{"compound": "CaAu₂Ge₂", "space_group": "I4/mmm, No. 139", "method": "DFT-LDA", "average volume per atom [Å^3/atom]": 20, "measured": "volume 20.08 Å³/atom (diffraction)"}
{"compound": "cubic Pt₃Al", "method": "MACE-MPA-0 (machine-learned potential)", "lowest Γ-point phonon frequency excluding acoustic modes (imaginary reported as negative) [cm^-1]": 93.59}
{"compound": "TaNbN₂", "space_group": "Fmmm, No. 69", "method": "DFT (PBEsol)", "polycrystalline transverse sound velocity [km/s]": 2.738, "ΘD (elastic) [K]": 396.3}
{"compound": "AgLa₂Y", "space_group": "I4̄m2, No. 119", "system": "in the unit cell of MgLa₂Y", "method": "DFT (r2SCAN)", "lowest Γ-point phonon frequency excluding acoustic modes (imaginary reported as negative) [cm^-1]": -47.83}
{"compound": "Ti5Ru", "space_group": "Cmmm", "system": "+1% uniaxial strain along [100]", "method": "DFT (PBEsol)", "N(E) within ~0.2 eV of EF [states/eV per atom]": 1.274, "total energy per atom referenced to zero strain [meV atom⁻¹]": 0.841, "applied uniaxial stress (σ > 0 for tension) [GPa]": 1.743}
{"compound": "Ga₄P₃N", "space_group": "Cm, No. 8", "method": "DFT (PBEsol)", "bulk modulus [GPa]": 95}
{"compound": "Sn7S2Se2Te3", "space_group": "C2/m", "system": "on the lattice of Pb7S2Se2Te3", "method": "PET-OMAD-S (machine-learned potential)", "lowest Γ-point phonon frequency excluding acoustic modes (imaginary reported as negative) [cm^-1]": -62.02}
{"compound": "MoNi2Cu", "space_group": "P4/mmm", "method": "PET-OMat-S (machine-learned potential)", "elastic stiffness constant C44 [GPa]": 125.7, "Poisson's ratio from the Hill-averaged bulk and shear moduli": 0.315, "longitudinal sound velocity vl (polycrystalline) [km/s]": 5.590, "polycrystalline transverse sound velocity [km/s]": 2.908, "ΘD (elastic) [K]": 420.5}
{"compound": "Sn₄S₆TeSe", "space_group": "Pm, No. 6", "method": "DFT-LDA", "N(E) within ~0.4 eV of EF [states/eV per atom]": 0.111}
{"compound": "BeZn₄SeTe₄", "space_group": "Imm2, No. 44", "system": "(001) plane strained biaxially by +0.75%", "method": "DFT (r2SCAN)", "average volume per atom [Å^3/atom]": 26}
{"compound": "ThIn₂F₆", "space_group": "P6̄2m, No. 189", "method": "DFT (r2SCAN)", "ρ_calc [g cm⁻³]": 6.148, "average nearest-neighbor distance [Å]": 2.438, "lattice parameter a [Å]": 6.838, "lattice constant c [Å]": 3.839, "average nearest-neighbor distance around In (CN = 9) [Å]": 2.901}
{"compound": "CaAg₂SiSe₄", "space_group": "I4̄2m, No. 121", "method": "DFT (r2SCAN)", "ρ_calc [g cm⁻³]": 5.149, "average nearest-neighbor distance [Å]": 2.480, "lattice parameter a [Å]": 7.255, "lattice constant c [Å]": 7.351, "average Ca-site bond length (8 nearest neighbors) [Å]": 3.266}